Simulation summary

With SCAN+rVV10, we obtain for a (100) film of Cd3Zn2S5 (about 8 Å thick ({110} on the underlying cubic axes)) a calculated bandgap energy of 2.33 eV.
With evGW0@r²SCAN, we obtain for ordered InTa0.5Nb0.5O4 (space group P2, No. 3) a calculated bandgap energy of 5.27 eV.
Calculations on CsCu5Se3 (space group Pmma, No. 51) with vdW-DF2 (remark: doubtful: the gap is so narrow that the bands may be crossed or inverted) yield a calculated bandgap energy of 0.06 eV. Measurements on CsCu5Se3 (Pmma) find a band gap of 1.4 eV (optical absorption).
Calculations on Li3OsO4 (space group C2/m, No. 12) with N12 (remark: not the ground state) yield a calculated bandgap energy of 0.00 eV.
With DFT-r2SCAN, we obtain for Ga6NSb2PAs2 (space group Pm, No. 6) a calculated bandgap energy of 0.00 eV.
With HSE06+D3(BJ), we obtain for W3S5Te (space group Cm, No. 8) a calculated bandgap energy of 1.49 eV.
Calculations on a (010)-oriented InAl2B2As5 surface (space group Cm, No. 8) (3.8 Å slab) with DFT-HSE06 yield a calculated bandgap energy of 1.96 eV.
With DFT-r2SCAN, we obtain for a (110)-oriented TiRu2Al surface (space group P4/mmm, No. 123) (4.3 Å slab) a calculated bandgap energy of 0.00 eV.
With DFT-HSE06, we obtain for ordered HfSn0.5Si0.5O4 (space group Imm2, No. 44) a calculated bandgap energy of 4.34 eV.
Calculations on MgCd4S5 (space group I-4m2) with DFT-HSE06 yield a calculated bandgap energy of 2.43 eV.
Calculations on a sheet of CaTlI3 (space group P21/m, No. 11) (layer count 4) with HISS+SOC yield a calculated bandgap energy of 3.81 eV.
Calculations on a (11-20)-oriented HfWN surface (space group P3m1, No. 156) (4.7 Å slab) with HSE12s+SOC yield a calculated bandgap energy of 0.00 eV.
Calculations on a (11-20)-oriented SrLaZn2Si2 surface (space group P-3m1, No. 164) (6.3 Å slab) with HISS yield a calculated bandgap energy of 0.00 eV.
Calculations on a (010)-oriented BeZnS2 surface (space group Pmn21, No. 31) (7.2 Å slab) with WC yield a calculated bandgap energy of 3.04 eV.
With DFT-PBEsol, we obtain for Y4IrSe3 (space group Cmmm) a calculated bandgap energy of 0.00 eV.
Calculations on the (110) surface of CdSbO2Cl (space group P21/m) (6.6 Å film) with DFT-HSE06 yield a calculated bandgap energy of 3.66 eV.